First-principles data

| compound | space group | system | functional | remark | conduction band minimum below the vacuum level [eV] | measured |
|---|---|---|---|---|---|---|
| HfSnS₄ | C2/m | free-standing 2D crystal, 2L | vdW-DF-cx | - | 6.33 | - |
| InGaNAs | - | (11-20) film, about 7 Å thick (on the ordered crystal's own axes), with Sb for the outermost As | HSE06 | - | 4.32 | - |
| ordered CdSe₀.₅Te₀.₅ (112̄0) | P3m1 | 4.5 Å slab | r2SCAN | - | 3.39 | - |
| A-type yttrium oxide (112̄0) | P3̄m1 | 9.2 Å slab | LDA | - | 1.87 | Y2O3 (Ia-3): electron affinity 1.84 eV |
| CaAl₂Si₂ (112̄0) | P3̄m1 | 4.1 Å slab | PBEsol | - | 3.71 | - |
| matlockite-type SrFBr (100) | - | 4.2 Å slab | HSE06@PBE | - | 1.98 | - |
| CdZnSSe | R3m | (11-20) surface, 4.0 Å film | r2SCAN | - | 3.53 | - |
| ordered In₀.₅Ga₀.₅S | R3m | free-standing 2D crystal, 4L | PBE+D4 | doubtful | 5.34 | - |
| ZnGeCl₆ | C2 | free-standing 2D crystal, 1L | rev-vdW-DF2 | - | 5.43 | - |
| trigonal strontium digermanide (112̄0) | - | 4.1 Å slab | RPBE+D3 | - | 3.44 | - |
| phenacite-type germanium nitride (0001) | - | 6.2 Å slab | PBEsol | - | 5.04 | - |
| bismuth sulfide (Bi₂S₃) | R3̄m | free-standing 2D crystal, 1L | HSE06@PBE | - | 5.07 | - |
| potassium chloride (KCl) | - | (001) facet, 15.6 Å slab | HSE06 | - | 0.97 | KCl (Fm-3m): electron affinity 0.6 eV (published photoelectric threshold minus luminescence-excitation gap) |
| rutile tin dioxide (100) | P4₂/mnm | 11.9 Å slab | PBE+D3 | - | 7.10 | SnO2 (P42/mnm): electron affinity 4.5 eV |
| PtS2 | P-3m1 | sheet, 3 layers | PBEsol | - | 4.92 | - |
| CdZnO2 | P3m1 | (11-20) surface, 10.1 Å film | PBEsol0 | - | 4.35 | - |
| zinc-blende CdTe | F-43m | (110) surface, 6.9 Å film | PBE | - | 3.59 | CdTe (zinc blende, F-43m): electron affinity 4.3 eV |
| anti-K2NiF4-type Ca₄P₂O (100) | - | 4.5 Å slab | r2SCAN | - | 1.78 | - |
| ordered Ga₀.₈Al₀.₂P (100) | Imm2 | 3.9 Å slab | PBE+D4 | - | 3.82 | - |
| BiSbS₃ | Cm | free-standing 2D crystal, 1L | LAK | doubtful | 4.74 | - |
| InGaSSe | R3m | sheet, 3 layers | rev-vdW-DF2 | doubtful | 5.14 | - |
| ScBi₂SbTe₆ | Cm | free-standing 2D crystal, 2L | WC | doubtful | 3.78 | - |
| LiAg₃Cl₄ (100) | C2/m | 12.8 Å slab | MS2 | - | 4.17 | - |
| ordered Cd₀.₄Hg₀.₆Se₀.₄Te₀.₆ (010) | Cm | 9.2 Å slab | PBE | - | 4.40 | - |